PtPdSi₄ (R-3m), (11-20) face, 8.7 Å slab by DFT-PBE -> surface energy σ 0.77 J m⁻²
orthorhombic germanium monosulfide, isolated sheet, 3L by PBE0@PBE -> computed bandgap energy 2.60 eV; vs measured: GeS (Pnma): band gap 1.6 eV (nanostructure, 60 layers, absorption edge)
bcc indium, (001) face, 9.3 Å slab by r2SCAN+D4 -> WF 3.97 eV; vs measured: In (I4/mmm): work function 4.1 eV (approximate)
W₂MoGe₂Si₄ (Imm2), (010) face, 9.8 Å slab by DFT-r2SCAN -> WF 4.90 eV
WSSe (P3m1), Bi_Se defect (site 1 of 4), substitution level 1/12 by DFT (LDA) (remark: doubtful: it includes the strain energy of another functional's geometry) -> energy of substitution 2.54 eV
magnesium titanate (C2/m), (001) face, 6.4 Å slab by DFT-r2SCAN -> average nearest-neighbor distance 1.908 angstrom, film thickness measured between the outermost atomic centers 4.230 angstrom, shortest interatomic contact 1.792 angstrom
tricobalt tetrasulfide (I4₁/amd), Mg_Co defect (6-fold site), substitution level 1/12 by DFT-PBEsol (remark: doubtful) -> mean density of states in a window of roughly ±0.4 eV centred on EF 0.657 states/eV per atom
CuAl₃ (C2/m), (010) face, 4.2 Å slab by DFT-PBEsol -> average nearest-neighbor distance 2.642 angstrom, film thickness measured between the outermost atomic centers 2.902 angstrom, shortest interatomic contact 2.451 angstrom
calcium chloride (Fm-3m) by HSE06@PBE -> computed bandgap energy 6.43 eV; vs measured: CaCl2 (Pnnm): band gap 10.5 eV (single crystal, XPS and quantum yield)
BPC₂, film, in (110) orientation,, ~11 Å thick ({112} of the parent tetragonal lattice), outermost B replaced by In by DFT-PBEsol -> electron affinity (EA) 4.47 eV
spinel zinc gallate, Cd_Ga defect, substitution level 1/8 by DFT-PBE (remark: doubtful: the moment doesn't fit the electron count, so bands are partly filled on this k-mesh) -> total spin magnetic moment of the cell 0.882 μB, highest spin moment of any atom 0.109 μB
SC16 aluminum arsenide, (001) face, 13.9 Å slab by DFT (LDA) -> computed bandgap energy 1.04 eV; vs measured: bulk AlAs (F-43m): band gap 2.16 eV
IrPt2PdSi4 (Pm), Al substituting for Si (site 3 of 4), 1 in 16 by DFT (LDA) -> mean density of states in a window of roughly ±0.4 eV centred on EF 0.217 states/eV per atom
WTiMoS₆ (P3m1), Va_W⁰ defect, supercell of 36 atoms by r2SCAN+D3(BJ) -> avg. 1NN radial relaxation around the defect (+ outward, − inward) 0.037 angstrom, largest displacement of a host atom 0.105 angstrom
θ-alumina by DFT-PBEsol -> V/N 9.5 A^3/atom; vs measured: volume 9.37 Å³/atom (diffraction)
calcite-type chromium borate, Fe_Cr defect, substitution level 1/8 by DFT-PBEsol -> total spin magnetic moment of the cell 22 μB, highest spin moment of any atom 2.409 μB
Au₂In₃Sn (R3m), Bi_Sn defect, substitution level 1/4 by r2SCAN+SOC (remark: doubtful: it includes the strain energy of another functional's geometry) -> energy of substitution 0.45 eV
Co2Al (P-3m1), (11-20) surface, 4.0 Å film by DFT-r2SCAN (remark: doubtful: it includes the strain energy of another functional's geometry) -> surface energy σ 2.25 J m⁻²
β-yttrium disilicate (C2/m) by DFT-PBEsol -> cell length a 6.859 angstrom, unit cell dimension b 8.961 angstrom, unit-cell edge length c 4.748 angstrom, ρ_calc 4.023 g/cm^3, average nearest-neighbor distance 1.752 angstrom, lattice parameter β (conventional cell) 101.8 °; vs measured: a = 6.9, b = 8.98, c = 4.72 Å (on the paper's own axes), density 4.02 g/cm³ (β, theoretical (X-ray) density)
CoCu (P-6m2) by DFT-PBEsol -> mean density of states in a window of roughly ±0.2 eV centred on EF 1.052 states/eV per atom, mean Fermi velocity ⟨vF⟩ 3.036 10⁵ m/s, spin polarization ratio near the Fermi energy -66.78 %, highest spin moment of any atom 1.532 μB
SnSi₂Ge₃ (Imm2), (010) face, 6.1-Å-thick slab passivated with hydrogen by DFT-PBEsol -> computed bandgap energy 0.91 eV
Sb₄SeTe₅ (C2/m), (010) face, 4.2 Å slab by WC (remark: doubtful: it includes the strain energy of another functional's geometry) -> surface energy σ 0.26 J m⁻²
fcc platinum by LDA (VWN) (remark: doubtful) -> mean density of states in a window of roughly ±0.4 eV centred on EF 1.565 states/eV per atom
tantalum (Im-3m), (001) face, 10.0 Å slab by EAM (force field) -> surface energy σ 2.28 J m⁻²; vs measured: Ta (Im-3m): mean surface energy 2.5 J/m² (solid-vapor, at the melting point)